Calculated properties

DFT-LDA run on ordered Cd0.75Zn0.25Se0.5Te0.5 (Cm, No. 8), uniaxial strain ε = -2% along [001] finished: cell volume per atom = 28.6 Å³ per atom
DFT (PBEsol) run on NiPt2IrSi4 (Pm, No. 6) finished: cell volume per atom = 13.9 Å³ per atom
GFN1-xTB (tight binding) run on β-Si3N4, (10-10) in-plane biaxial strain of -2.25% finished: cell volume per atom = 11.0 Å³ per atom; vs measured: unstrained Si3N4 (P63/m): volume = 10.39 Å³/atom (200 K, diffraction)
DFT (PBEsol) run on NbHfPb2O6 (P4/mmm, No. 123) finished: cell volume per atom = 13.5 Å³ per atom
DFT (PBEsol) run on ordered In0.5Al0.5As (Pmn21, No. 31) finished: cell volume per atom = 25.3 Å³ per atom
rev-vdW-DF2 run on BiSrS2F (P4/nmm, No. 129) finished: cell volume per atom = 23.4 Å³ per atom; vs measured: volume = 22.98 Å³/atom (300 K, diffraction)
DFT (PBE) run on ordered Si0.5Ge0.5 (P3m1, No. 156), uniaxial strain ε = -1% along [0001] finished: cell volume per atom = 21.8 Å³ per atom
DFT (PBEsol) run on HfPbLa2O6 (R-3, No. 148), under 3 GPa finished: cell volume per atom = 15.4 Å³ per atom
PBE+D3(BJ) run on TaCl2Br2 (Cm), at 3 GPa finished: cell volume per atom = 23.8 Å³ per atom
DFT (PBEsol) run on PbSnSi2Ge4 (Fmm2, No. 42) finished: cell volume per atom = 25.4 Å³ per atom
SevenNet-0 (machine-learned potential) run on Zr2CN (P4/mmm, No. 123) finished: cell volume per atom = 12.8 Å³ per atom
GFN1-xTB (tight binding) run on ordered InAs0.5P0.5 (P-4m2, No. 115), uniaxial strain ε = +1% along [001] finished: cell volume per atom = 27.3 Å³ per atom
DFT (PBEsol) run on InAlAsBi (Pmm2, No. 25) finished: cell volume per atom = 29.8 Å³ per atom
revPBE run on half-Heusler CoTiSb, (111) in-plane biaxial strain of -3% finished: cell volume per atom = 16.8 Å³ per atom
PET-MAD-S 1.6 (machine-learned potential) run on WNbO4 (I-4m2, No. 119) finished: cell volume per atom = 11.3 Å³ per atom
DFT (PBE) run on Sr2NCl (R-3m, No. 166) finished: cell volume per atom = 23.6 Å³ per atom; vs measured: volume = 22.81 Å³/atom (diffraction)
vdW-DF-C09 run on AgAsCl4 (P-1, No. 2) finished: cell volume per atom = 22.7 Å³ per atom
EAM (force field) run on B2 CoAl (Pm-3m) finished: cell volume per atom = 13.1 Å³ per atom
DFT (r2SCAN) run on B3Al2Sb5 (Imm2) finished: cell volume per atom = 22.3 Å³ per atom
SevenNet-0 (machine-learned potential) run on NiCo2Fe2 (R3m, No. 160), (0001) in-plane biaxial strain of -4.5% finished: cell volume per atom = 10.0 Å³ per atom
DFT (PBE) run on Zr2La2O7 (Fd-3m, No. 227), uniaxial strain ε = +4.5% along [001] finished: cell volume per atom = 14.9 Å³ per atom; vs measured: unstrained Zr2La2O7 (Fd-3m): volume = 14.35 Å³/atom (diffraction)
PET-OMAD-S (machine-learned potential) run on ordered ZnS0.5Te0.5 (R3m, No. 160), (0001) in-plane biaxial strain of +0.8% finished: cell volume per atom = 23.7 Å³ per atom
DFT (PBE) run on SnCoHf (P-62c, No. 190) finished: cell volume per atom = 17.4 Å³ per atom
DFT (PBE) run on BiAgPI (Pm, No. 6), under 1.5 GPa finished: cell volume per atom = 27.1 Å³ per atom
PET-OMAD-S+D3(BJ) (machine-learned potential) run on ordered Hg0.5Zn0.5S (P3m1, No. 156), (10-10) in-plane biaxial strain of +0.5% finished: cell volume per atom = 21.5 Å³ per atom
MACE-MPA-0 (machine-learned potential) run on CoO (R3m), -2% biaxial strain in the (0001) plane finished: cell volume per atom = 12.0 Å³ per atom; vs measured: unstrained CoO (Fm-3m): volume = 9.68 Å³/atom (diffraction)
SCAN run on KI (Fm-3m, No. 225), under 2 GPa finished: cell volume per atom = 39.3 Å³ per atom; vs measured: KI (Fm-3m) at ambient pressure: volume = 43.78 Å³/atom (diffraction)
DFT (PBEsol) run on MoTiCN (P3m1, No. 156), uniaxial strain ε = -0.5% along [0001] finished: cell volume per atom = 10.1 Å³ per atom
DFT (PBE) run on Sn2Cu3Ni3 (R-3m, No. 166), under 5 GPa finished: cell volume per atom = 13.3 Å³ per atom
AM05 run on rock-salt CsBr (Fm-3m) finished: cell volume per atom = 49.3 Å³ per atom
DFT (PBE) run on Sn2CuPt (Pnnm, No. 58), (001) in-plane biaxial strain of +3% finished: cell volume per atom = 20.5 Å³ per atom
r2SCAN+rVV10 run on TiZr2Pb3O9 (Amm2, No. 38) finished: cell volume per atom = 13.8 Å³ per atom